Within MACE-MPA-0 (machine-learned potential), TaIrSi (Pnma) is found to have a volume of 14.8 Å³ per atom. In the lab, TaIrSi (Pnma) shows a volume of 14.64 Å³/atom (diffraction).
Ga₆TeSe₅ (Cm) was studied in SevenNet-l3i5+D3(BJ) (machine-learned potential), where its volume equals 25.6 Å³ per atom.
Within LDA, Fe (Fm-3m) (remark: doubtful) is found to have a volume of 9.6 Å³ per atom. Measurements on it find a volume of 11.58 Å³/atom (diffraction).
Within PBE, CaCd₂As₂ (P-3m1) is found to have a volume of 24.8 Å³ per atom. Measurements on it find a volume of 23.99 Å³/atom (diffraction).
MgSiN₂ (P3m1) was studied in PBE, where its volume equals 11.1 Å³ per atom.
Within LDA, CuAg₃ (Pm-3m) is found to have a volume of 14.9 Å³ per atom.
orthorhombic PdGe was studied in r²SCAN, where its volume equals 16.1 Å³ per atom. As measured, it has a volume of 15.75 Å³/atom (diffraction).
Within PBE, Tl₃SbS₃ (R3m) is found to have a volume of 30.4 Å³ per atom.
SrAg₂Si₂ (I4/mmm) was studied in LDA, where its volume equals 19.0 Å³ per atom. As measured, it has a volume of 20.11 Å³/atom (diffraction).
Within PBEsol, Hg₃Mg₃SeS₅ (P31m) is found to have a volume of 24.5 Å³ per atom.
Within PBEsol, hcp Al (P6₃/mmc) is found to have a volume of 16.4 Å³ per atom. As measured, Al (Fm-3m) has a volume of 16.41 Å³/atom (diffraction).
BaCa₃F₄Cl₄ (I4mm) was studied in r²SCAN, where its volume equals 19.0 Å³ per atom.